Simulation summary

At the transition-state theory with Eckart tunneling on r2SCAN-D4//ωB97X-D3(BJ) level, the gas-phase abstraction Ni(tmeda)Cl2 + CH3 → Ni(CH3N(CH2)CH2CH2N(CH3)CH3)Cl2 + CH4 (tmeda: tetramethylethylenediamine) (remark: not checked against measurements; spin-contaminated) shows a log10 of the rate constant in cm³ molecule⁻¹ s⁻¹ (100 °C, high-pressure limit) of -21.8, a log10 of the rate constant in cm³ molecule⁻¹ s⁻¹ (200 °C, high-pressure limit) of -20.3, a log10 of the rate constant in cm³ molecule⁻¹ s⁻¹ (300 °C, high-pressure limit) of -19.3 and a log10 of the rate constant in cm³ molecule⁻¹ s⁻¹ (400 °C, high-pressure limit) of -18.5.
At the PBE0-D3(BJ)//ωB97X-D3(BJ) level, the gas-phase dissociative electron attachment e⁻ + SiCl2(SMe2) → SiCl(SMe2) + Cl⁻ (remark: not checked against measurements) shows a thermochemical threshold energy at 0 K of 0.69 eV.
According to HSE06 on r2SCAN+rVV10 geometries, AlN with 8.33% cation-site Sc doping in the layered-hexagonal (h-BN-type) phase, layers held planar (lattice-matched in plane to wurtzite (0001), biaxially strained by -1%, one SQS supercell (Al₄₄Sc₄N₄₈)) (remark: not checked against measurements) has an energy relative to the wurtzite film of 455.9 meV per formula unit.
At the r²SCAN level, V_O with 2 N substituted for 2 adjacent O near the amorphous SiO₂/amorphous InGaZnO₄ interface (model 2) (0.5 Å into the a-InGaZnO₄ from interface 2) (remark: one site in one model; a metastable level in HSE06; the glass itself may hold the carrier; includes a wider rearrangement of the stack; the same calculation in HSE06 missed its lab check) shows a transition level above valence band of amorphous InGaZnO4 (+1/0) of 0.42 eV.
According to r2SCAN-D4//PBE0-D3(BJ), the gas-phase reaction Sb(OMe)3 + NH3 → Sb(NH2)(OMe)2 + MeOH (remark: not checked against measurements; the barrier from the reactants' complex may be much higher) has an activation enthalpy at 298 K (one step, from separated reactants) of 35.8 kJ/mol.
According to transition-state theory on PBEsol with r2SCAN+rVV10's prefactor, a single Mo adatom on Ru(0001) with 0.25 ML Ta substituted into the top layer (remark: not checked against measurements; the added element's arrangement is assumed) has a rate per path of hopping in the easiest direction (25 °C) of 3.6e-13 s⁻¹, a rate per path of hopping in the easiest direction (100 °C) of 3.8e-08 s⁻¹, a rate per path of hopping in the easiest direction (250 °C) of 0.020 s⁻¹ and a rate per path of hopping in the easiest direction (400 °C) of 30 s⁻¹.
At the LC-ωPBE-D3(BJ)/SMD//B3LYP-D4 level, Si-O scission by HF with HCl (aqueous, SiO₂ modeled as the cluster Si(OH)₃-OSiH₃) (associative mechanism, 3 additional explicit waters, preformed etchant complex at 1 mol/L) (remark: this method missed its lab check) shows a Gibbs energy barrier at 25 °C (largest rise from the reactants or any minimum reached first) of 61.8 kJ/mol and a log10 of the Eyring rate per bond in s⁻¹ (25 °C, 1 mol/L of preassociated etchant) of 2.0.
At the r2SCAN + Boltzmann transport with a constant mean free path level, ZrBe5 (P6/mmm) (r2SCAN structure) (remark: this method missed its lab check) shows an ordinary weak-field Hall coefficient at 295 K (negative if electron-like) (field along a) of 6.78 ×10⁻¹⁰ m³/C, an ordinary weak-field Hall coefficient at 295 K (negative if electron-like) (field along c) of 8.31 ×10⁻¹⁰ m³/C and an ordinary weak-field Hall coefficient at 295 K (negative if electron-like) (averaged over directions) of 7.29 ×10⁻¹⁰ m³/C.
At the r2SCAN + transition-state theory with r2SCAN vibrations level, Rh-Si divacancy in RhSi (Pnma) (remark: this method missed its lab check on diffusion in compounds; a lower path may exist) shows a log10 of the defect's own diffusion coefficient in cm²/s at 300 °C (along c) of -19.3.
At the HSE level, V_O with NH added, near the amorphous HfO₂/amorphous In₂O₃ interface (0.0 Å into the a-HfO₂ from interface 1) (remark: one site in one model; one charge is only metastable; the glass itself may hold the carrier; the passivant doesn't stay bonded at the defect; includes a wider rearrangement of the stack; its depth differs with its charge; this method missed its lab check) shows a transition level above valence band of amorphous In2O3 (+3/+2) of 2.17 eV.
At the r2SCAN + T-matrix and Boltzmann transport level, an Y_{C} center in 4H-SiC (4H, C(k) site, q = +2, 1 unpaired e⁻, off-center Y, no phonon-carrier scattering, n_def = 1×10²⁰ cm⁻³) (remark: this method missed its lab check on dopants that give free carriers; the defect's scattering is probably a little low; leaves out scattering by the defect's spin or reorientation) shows a mean phonon-defect scattering rate (2 THz) of 2.6 ns⁻¹, a mean phonon-defect scattering rate (3 THz) of 240 ns⁻¹, a mean phonon-defect scattering rate (4 THz) of 160 ns⁻¹, a mean phonon-defect scattering rate (6 THz) of 190 ns⁻¹, a mean phonon-defect scattering rate (8 THz) of 240 ns⁻¹ and a mean phonon-defect scattering rate (12 THz) of 240 ns⁻¹.
At the rev-vdW-DF2//r2SCAN+rVV10 level, the reaction aniline → NHPh* + H* (by N-H scission, with further changes of bonds) on clean C54-TiSi₂(001) (1.57 nm² surface unit cell) (remark: not checked against measurements; other bonds change too; the slab has a lower form) shows a reaction energy (from the separated reactants to the adsorbed products) of -1.55 eV.
At the optB88-vdW on rev-vdW-DF2 geometries level, an ordered monolayer of the phosphonic acid C18H39O3P (R-PO(OH)2 → RPO3* + H2, R = octadecyl) on clean copper (111) surface (remark: not checked against measurements; a small difference, which magnifies errors) shows a reaction energy per added molecule (on going from 3.64 to 4.55 per nm², negative if favourable) of -4.8 eV.
At the LAK level, LaRu2Si2 (I4/mmm) (r2SCAN structure) shows a ballistic conductance per area (across the (001) plane) of 0.615 ×10¹⁵ S/m², a ballistic conductance per area (across the (100) plane) of 0.360 ×10¹⁵ S/m², a ballistic conductance per area (across the (110) plane) of 0.375 ×10¹⁵ S/m², a ballistic conductance per area (across the (101) plane) of 0.411 ×10¹⁵ S/m² and a ballistic conductance per area (across the (111) plane) of 0.381 ×10¹⁵ S/m².
According to rev-vdW-DF2, the (110) face of iridium silicide IrSi (Pnma) (outer planes as cut: Si/Ir2/Si/Si at depths of 0.0/0.5/1.0/1.4 Å, axes: 5.6 × 3.3 × 6.3 Å) (remark: not checked against measurements) has a work function of 5.05 eV. As measured, IrSi (Pnma) has a work function of 5.08 eV (photoemission in UHV).
According to RPBE ΔSCF on r2SCAN+rVV10 geometries, a surface N atom (bonded to 5 Ti, and to Zr of the adsorbate; 0.1 Å above the adsorbate-free surface's top heavy atom) beside intact adsorbed Zr(NMe2)4 on pristine TiN (100) facet (0.86 nm⁻² coverage) (remark: its lab check passed, but had no case like this) has a core-level N 1s binding energy (from the Fermi level, calibrated to one measured line) of 397.18 eV and a core-level N 1s binding-energy shift (relative to the substrate's own line) of -0.04 eV.
At the ωB97M-V//ωB97X-D3(BJ) level, the gas-phase reaction (LiF)2 → 2 LiF (remark: not checked against measurements) shows a bond dissociation energy at 0 K of 2.56 eV.
At the HSE06-D3//r2SCAN+rVV10 level, W(CO)₆(ads) on surface-fluorinated wurtzite-structure ZnO(101̄0) with 11.9 F per 100 Å² (molecular adsorbate, areal density 0.75 nm⁻²) (remark: not checked against measurements; the surface is metastable, as it has a lower form) shows an adsorption energy (negative if bound) of -0.71 eV.
At the B2GP-PLYP-D3(BJ)//ωB97X-D3(BJ) level, F-atom loss on electron ionization of gaseous WF₃Cl (products: WF₂Cl⁺ + F + 2 e⁻) (remark: not checked against measurements; a ground state's spin is unsure) shows a thermochemical threshold energy at 0 K of 13.51 eV.
At the DFT-LDA level, Ruddlesden-Popper Sr₃Ti₂O₇ in which potassium occupies 2 of the Sr sites and tantalum occupies 2 of the Ti sites in each 2-formula-unit cell (lowest arrangement found, stress-free, space group C2, the ideal Ruddlesden-Popper cell's axes a ≤ b, single domain at 0 K and fixed strain) (remark: the same calculation in r2SCAN+rVV10 missed its lab check; a very soft mode makes the permittivity uncertain along one axis) shows a lowest principal static permittivity of 14.8, a middle principal static permittivity of 90.8 and a highest principal static permittivity of 99.4.
According to HSE, interstitial Ir in monoclinic HfO2 (P21/c) (in its lowest form at each charge) (remark: not checked against measurements) has a change in formation energy at a hydrostatic volume change of -1.5% (charge -1, Fermi level at the valence band top) of 214 meV, a change in formation energy at a hydrostatic volume change of +1.5% (charge -1, Fermi level at the valence band top) of -192 meV, a change in formation energy at -2% biaxial strain in the (001) plane (charge -1, Fermi level at the valence band top) of 552 meV, a change in formation energy at +2% biaxial strain in the (001) plane (charge -1, Fermi level at the valence band top) of -452 meV, a change in formation energy at -1% strain under uniaxial stress along [100] (charge -1, Fermi level at the valence band top) of 73 meV and a change in formation energy at +1% strain under uniaxial stress along [100] (charge -1, Fermi level at the valence band top) of -68 meV.
According to r2SCAN+SOC + Boltzmann transport with a constant mean free path, CaPtP (Pmc21) (r2SCAN structure, axes a < c < b) (remark: the same calculation in r2SCAN missed its lab check; its Fermi surface is small, so slight doping could change this greatly; it has a gap, or nearly one, in some functional, so may be no metal; a component's sign depends on the scattering that is assumed; so anisotropic that a polycrystal's value can lie far from the mean) has an ordinary weak-field Hall coefficient at 295 K (negative if electron-like) (field along a) of 110 ×10⁻¹⁰ m³/C, an ordinary weak-field Hall coefficient at 295 K (negative if electron-like) (field along b) of 17.8 ×10⁻¹⁰ m³/C, an ordinary weak-field Hall coefficient at 295 K (negative if electron-like) (field along c) of -135 ×10⁻¹⁰ m³/C and an ordinary weak-field Hall coefficient at 295 K (negative if electron-like) (averaged over directions) of -2.42 ×10⁻¹⁰ m³/C.
At the RPBE level, aluminum solute at the Σ5 (310)[001] coincidence-site-lattice symmetric tilt boundary in bcc molybdenum (A = 0.78 nm² per solute) (remark: the same calculation in r2SCAN missed its lab check) shows a segregation energy from a substitutional site in bulk Mo (negative if bound) (most stable site) of -0.12 eV.
At the PBEsol + Landauer transport level, the CsCl-type RuAl(110) / about 5 Å of melt-quenched TaN / CsCl-type RuAl(110) junction (small samples, N = 3, lowest-energy one taken, film stack named from the bottom layer upward, close-packed directions parallel) (remark: the same calculation in r2SCAN missed its lab check on sharp joins of pure metals; a learned potential made the glass; the film has reacted with the leads) shows a specific resistance of 3.53 fΩ m², a mean electron reflection probability of 82.8 % and a Landauer conductance per area of 0.2344 ×10¹⁵ S/m².